Calculated properties

DFT-PBE run on Ti2HfN3 (space group No. 164) finished: volume = 10.3 Å^3/atom
DFT (LDA) run on ordered Si0.5Ge0.5 (space group No. 8) finished: volume = 21.1 Å^3/atom
PET-OMAD-S (machine-learned potential) run on Mg3B5C (space group No. 38), +2.4% biaxial strain in the (010) plane finished: volume = 9.5 Å^3/atom
DFT-PBE run on ordered Ga0.5Al0.5N (space group No. 123), -3% uniaxial strain along [001] finished: volume = 9.0 Å^3/atom
rigid-ion Morse (force field) run on Ti2ZrBa3O9 (space group No. 99), -2% biaxial strain in the (001) plane (remark: doubtful) finished: volume = 13.2 Å^3/atom
DFT-r2SCAN run on Al2Ti5C3 (space group No. 166) finished: volume = 13.2 Å^3/atom
BLYP run on layered CoLiO2 (space group No. 166), -1% biaxial strain in the (11-20) plane finished: volume = 8.4 Å^3/atom; vs lab value: unstrained CoLiO2 (R-3m): volume = 8.04 Å³/atom (298 K, diffraction)
DFT-PBEsol run on ordered Na0.5Li0.5S (space group No. 194), +1.5% biaxial strain in the (0001) plane finished: volume = 19.5 Å^3/atom
PBE+D3(BJ) run on BiSbS2 (space group No. 156), +3.6% biaxial strain in the (0001) plane finished: volume = 26.3 Å^3/atom
rev-vdW-DF2 run on tetragonal WSi2, -3% uniaxial strain along [100] finished: volume = 13.4 Å^3/atom; vs lab value: unstrained WSi2 (I4/mmm): volume = 13.48 Å³/atom (diffraction)
PBE+D3(BJ) run on TiSn4S2Se8 (space group No. 164), at 6 GPa finished: volume = 21.3 Å^3/atom
DFT-PBE run on cubic GeTe (space group No. 225) finished: volume = 27.2 Å^3/atom; vs lab value: volume = 26.81 Å³/atom (diffraction)
PET-OMat-S (machine-learned potential) run on MnFe2Co2Ni7 (space group Pmmm), -3% biaxial strain in the (001) plane finished: volume = 10.8 Å^3/atom
PET-OMat-S (machine-learned potential) run on NbTaCSi (space group No. 160) finished: volume = 14.3 Å^3/atom
DFT-PBEsol run on RbCl (space group No. 221), -1.2% biaxial strain in the (110) plane finished: volume = 28.9 Å^3/atom; vs lab value: unstrained RbCl (Fm-3m): volume = 35.60 Å³/atom (diffraction)
DFT-r2SCAN run on LuAgK2Cl6 (space group No. 225), at 2 GPa finished: volume = 27.3 Å^3/atom